Within HSE06, ZnNBr2 (P2/m) is found to have a computed energy band gap of 3.62 eV.
Within r2SCAN, LuSF (Pnma) is found to have an incompressibility of 95 GPa.
Within PBEsol, at 300 K with vibrations, CsCl-type LaMg is found to have a PBEsol volume at 300 K including vibrational effects of 30.26 Å³/atom. In the lab, it shows a volume of 31.05 Å³/atom (diffraction).
Within r2SCAN+rVV10, lithium calcium actinium nitride (LiCaAcN2) (P3m1) is found to have a magnetization M of 0.00 μB/atom.
the Pt-Cd-In compound PtCdIn (F-43m) (compare: mixture) was studied in BEEF-vdW, where its formation energy calculated with the BEEF-vdW functional equals -0.352 eV atom⁻¹, its formation energy uncertainty from the BEEF-vdW ensemble equals 0.091 eV atom⁻¹, its spread in the energy relative to the mixture of competing phases equals 29 meV per atom and its fraction of ensemble samples in which its formation from the competing phases is energetically favourable equals 30 %.
the Pd-Cu-In compound Pd5Cu2In (P4/mmm) was studied in r2SCAN, where its r2SCAN resistivity of a square wire of width 8 nm at 300 K equals 22.3 micro-ohm cm.
Within r2SCAN, the La-Ni-Zn compound LaNiZn (P-62m) is found to have an atomic volume of 19.7 Å³/atom.
sodium cadmium phosphide (NaCdP) (Pnma) was studied in HSE06, where its computed energy band gap equals 0.86 eV.
Within r2SCAN, WC-type zirconium monotelluride is found to have an atomic volume of 24.3 Å³/atom. Experiment gives it a volume of 23.63 Å³/atom (diffraction).
tetragonal strontium titanium oxide was studied in r2SCAN, of the electrons alone, at long wavelengths, where its refractive index equals 2.377 and its optical anisotropy Δn equals 0.002. In experiments on SrTiO3 (Pm-3m), the refractive index is 2.49 (average index, visible). In experiments on SrTiO3 (phase not stated), the size of the birefringence is 0.001 (single crystal, 99% 18O-substituted, ferroelectric, approximate low-temperature maximum, zero field, rotating analyzer).
thallium(I) metavanadate (Cm) was studied in r2SCAN+rVV10, where its static relative permittivity equals 28.5.
neodymium gold arsenide (NdAuAs2) (Cmme) was studied in r2SCAN+rVV10 (remark: 4f levels left out), where its computed energy band gap equals 0.00 eV.
cesium copper indium sulfide (CsCuIn2S4) (I-4m2) was studied in r2SCAN+rVV10, where its enthalpy of formation equals -0.90 eV atom⁻¹.
Within an independent-particle absorption spectrum (r2SCAN, shifted to HSE06's gap), LuInF6 (Fm-3m) (gap: HSE06, wavelength: 300, thickness: 500) is found to have a computed absorption onset offset E_onset − E_g of 0.21 eV, a refractive index at 300 nm of 1.40 and a birefringence at a wavelength of 300 nm of 0.000.
Mg5CuSn3 (P3m1) was studied in r2SCAN, for the best-conducting or the mean polarisation, where its lowest plasmon energy for the most conductive or the average polarisation equals 1.13 eV.
Within PBEsol, Ca2Mg14Ag3 (R-3m) (wavelength: 350, thickness: 10) is found to have a CIE b* of 0.00, a chroma of 1, a solar-weighted absorptance of a planar surface of 20 %, a luminous transmittance in daylight (10 nm film) of 26 %, a bandwidth of hyperbolic dispersion of 0.00 eV and a variation of reflectance R with polarisation at 350 nm of 1 points.